Pt2Co21B6 (space group Fm-3m) by GGA-PBE -> formation energy per atom -0.16 eV/atom
CaMnF4 (space group I4/mcm), -1.2% biaxial strain in the (001) plane by GGA-PBE -> strain perpendicular to the (001) plane 0.589 %
SnCd4S3Te2 (space group I4mm, no. 107), with the lattice vectors of Pb4SnS3Te2 by GGA-PBE -> DOS within ~0.2 eV of EF 0.274 states/eV per atom
Fe2RuNi (space group P2/m) by GGA-PBEsol -> net magnetic moment μ 1.14 μB/atom
V2NiBa3O9 (space group P63/mmc, no. 194) by PBE+U -> formation energy per atom -2.71 eV/atom
Ba2Si (space group Fm-3m, no. 225), under biaxial strain of +1.5% in the (001) plane, other dimensions fixed by GGA-PBEsol -> E(ε) − E(0) 2.847 meV/atom, average in-plane stress (tensile positive) 0.842 GPa
Ni2CoHfSi4 (space group Pm, no. 6), pressure: 20 GPa by GGA-PBEsol -> DOS within ~0.2 eV of EF 0.406 states/eV per atom
BaSb2O6 (space group P-31m, no. 162) by r2SCAN meta-GGA -> lowest ω_opt(Γ) (< 0 if imaginary) 91.84 1/cm
HfNbCl6 (space group Fm-3m) by SCAN (remark: doubtful: it includes the strain energy of another functional's geometry) -> formation energy per atom -1.48 eV/atom
Ni2Co3Fe2 (space group I4mm, no. 107) by GGA-PBE -> DOS within ~0.2 eV of EF 0.971 states/eV per atom, electron spin polarization in an energy window around EF -60.25 %, maximum atom-resolved spin moment 2.525 μ_B
Sn2CdZnO6 (space group R3, no. 146) by PBEsol+D3(BJ) (remark: doubtful: it includes the strain energy of another functional's geometry) -> formation energy per atom -1.59 eV/atom
GaInSeTe (space group Cm, no. 8) by GGA-PBEsol -> shortest Ga–X distance (X in the first shell) 2.743 Å, maximum distance from Ga to its first-shell neighbors 2.994 Å
Ti2SiGe (space group C2/m, no. 12) by r2SCAN meta-GGA -> formation energy per atom -0.49 eV/atom
Cd2SeTe (space group R3m, no. 160) by r2SCAN meta-GGA -> energy relative to the P3m1 phase -0.44 meV/atom
Cu3NiPt (space group P3m1, no. 156) by GGA-PBEsol -> crystallographic density Dx 11.22 g/cm3, average nearest-neighbour interatomic distance 2.396 Å, a-axis length 3.936 Å, lattice parameter c 4.904 Å, mean first-shell distance at the Cu site 2.543 Å
wurtzite ZnSe, (0001)-plane biaxial strain: -1.5% by GGA-PBEsol (remark: doubtful) -> total (electronic + ionic) dielectric constant 9.8 [experiment: unstrained ZnSe (zincblende, F-43m): static permittivity = 9.2]
MnP2FeO6 (space group R3, no. 146) by GGA-PBEsol -> computed VBM–CBM gap 0.75 eV
In6Se7 (space group P21/m) by r2SCAN meta-GGA -> formation energy per atom -0.64 eV/atom
InGaAl2Sb4 (space group P1), P1 order with 58% unlike pairs by PET-MAD-S 1.6 (machine-learned potential) -> isotropic shear modulus μ (Hill approximation) 24.63 GPa, Hill-averaged Young's modulus 63.04 GPa, maximum phonon frequency at Γ (simulation cell) 314.6 1/cm, energy relative to the Cm ordering with 46% unlike pairs 0.618 meV/atom
MoSSe (space group P-6m2), +1% biaxial strain in the (0001) plane by PBE+D3(BJ) (remark: without LO-TO splitting) -> highest optical phonon frequency at Γ 450 1/cm [experiment: MoSSe (Janus 2H-type monolayer, P3m1): highest zone-centre phonon = 441 cm⁻¹ (monolayer, 298 K, Raman)]
CdZn5S5Se (space group P3m1), -2% biaxial strain in the (11-20) plane by GGA-PBE -> average volume per atom 21.1 Å³/atom
AlInSc2O6 (space group R3, no. 146) by WC -> directional harmonic mean hole mass ⟨1/mh*⟩⁻¹ 1.605 m₀
LaB5P (space group P4mm) by MACE-MPA-0 (machine-learned potential) -> formation energy per atom -0.39 eV/atom
Al4P3As (space group Amm2), +1.2% uniaxial strain along [010] by r2SCAN meta-GGA (remark: doubtful) -> average electron effective mass 0.31 m₀